DFT results

## ZnAl2ZrN4 (Pm)
PBEsol results
remark: doubtful
hole mass (harmonic mean over directions): 2.448 m_e

## monoclinic SnZnSSe (P2/m, monoclinic)
LAK results
remark: doubtful: it includes the strain energy of another functional's geometry
formation energy: -0.38 eV/atom

## trigonal BeMn₂Se₂Te (P3m1, trigonal)
PBEsol results
remark: not the ground state
magnetic moment: 1.66 μB/atom

## wurtzite-stannite Cu₂CdSiS₄, at p = 5 GPa
HLE17 results
calculated band gap: 2.22 eV
measured: Cu2CdSiS4 (Pmn21) at ambient pressure: band gap 2.52 eV (powder, UV/Vis/NIR diffuse reflectance)

## orthorhombic Mn₅Co₆Si (Immm, orthorhombic), +1.5% (001) biaxial strain
PBEsol results
longest distance from Si to its first shell of neighbours: 2.449 Å
strain normal to the (001) plane: -1.015 %

## monoclinic Cs₂BaZn₂S₄ (C2/m, monoclinic), in the Cs₂BaZn₂Se₄ lattice
PBEsol results
bulk modulus: 9 GPa

## orthorhombic SrSnS₃ (Cmcm, orthorhombic)
r2SCAN results
electron effective mass: 0.18 m_e

## orthorhombic ordered Ba₀.₂₅Ca₀.₇₅S (Cmmm, orthorhombic)
r2SCAN results
elastic Debye temperature: 379.7 K

## plumbous iodide, 2D slab
r2SCAN results
calculated band gap: 2.94 eV

## triclinic Mo₂O₂ICl₇ (P1, triclinic)
M06-SX results
calculated smallest direct gap: 1.519 eV

## orthorhombic Ca₂LaPt₂PdGa₃ (Amm2, orthorhombic)
PBEsol results
volume: 19.9 Å³/atom

## tetragonal ErCoC (P4₂/mmc, tetragonal), uniaxial [100] strain of +0.8%
MACE-MPA-0 (machine-learned potential) results
energy relative to the unstrained cell: 0.937 meV/atom
uniaxial stress, positive in tension: 2.551 GPa